HSE06 gives LaAlPAs [Cm] an onset of strong absorption (10 per μm) of 1.991 eV, a reflectance at 589 nm of 36.63 %, a refractive index at 589 nm of 3.947, an extinction coefficient at 589 nm of 0.665, a refractive index at 193 nm of 1.563 and an extinction coefficient at 193 nm of 2.191. HSE06+D3 predicts that ordered Ga0.5Al0.5Se [P-6m2] ((0001)-plane biaxial strain: -1%) has an onset of strong absorption (10 per μm) of 3.605 eV, a reflectance at 589 nm of 20.41 %, a refractive index at 589 nm of 2.648, an extinction coefficient at 589 nm of 0.000, a refractive index at 193 nm of 2.410 and an extinction coefficient at 193 nm of 2.266. revTPSS predicts that Ag3TiF7 [R3m] has an onset of strong absorption (10 per μm) of 2.457 eV, a reflectance at 589 nm of 15.36 %, a refractive index at 589 nm of 2.273, an extinction coefficient at 589 nm of 0.169, a refractive index at 193 nm of 1.942 and an extinction coefficient at 193 nm of 0.654. HSE06 predicts that LiBSe2 [I-42d] (-1.5% uniaxial strain along [001]) has an onset of strong absorption (10 per μm) of 4.761 eV, a reflectance at 589 nm of 17.80 %, a refractive index at 589 nm of 2.459, an extinction coefficient at 589 nm of 0.000, a refractive index at 193 nm of 3.142 and an extinction coefficient at 193 nm of 1.812. PBEsol predicts that ordered In0.5Ga0.375Al0.125As [P-4m2] has an onset of strong absorption (10 per μm) of 1.567 eV and an extinction coefficient at 193 nm of 2.544. PBEsol predicts that Pb6S2SeTe3 [C2/m] (under biaxial strain of +1.5% in the (001) plane, other dimensions fixed) has an onset of strong absorption (10 per μm) of 1.267 eV, a reflectance at 589 nm of 66.81 %, a refractive index at 589 nm of 6.077, an extinction coefficient at 589 nm of 4.812, a refractive index at 193 nm of 1.282 and an extinction coefficient at 193 nm of 1.494. PBEsol gives CuAu-ordered CuInS2 [P-4m2] ((001)-plane biaxial strain: -0.8%) an onset of strong absorption (10 per μm) of 1.620 eV, a reflectance at 589 nm of 27.18 %, a refractive index at 589 nm of 2.896, an extinction coefficient at 589 nm of 0.854, a refractive index at 193 nm of 1.805 and an extinction coefficient at 193 nm of 1.819. Experimentally, unstrained CuInS2 (chalcopyrite, I-42d) has a refractive index of 2.6. GW (G0W0 from HSE06) gives Pb2ZrTiO6 [P4/mmm] an onset of strong absorption (10 per μm) of 4.634 eV, a reflectance at 589 nm of 17.83 %, a refractive index at 589 nm of 2.462, an extinction coefficient at 589 nm of 0.000, a refractive index at 193 nm of 2.941 and an extinction coefficient at 193 nm of 1.439. Experiment gives PbZr0.5Ti0.5O3 (alloy, P4mm) a refractive index of 2.54 (film, ellipsometry at 633 nm).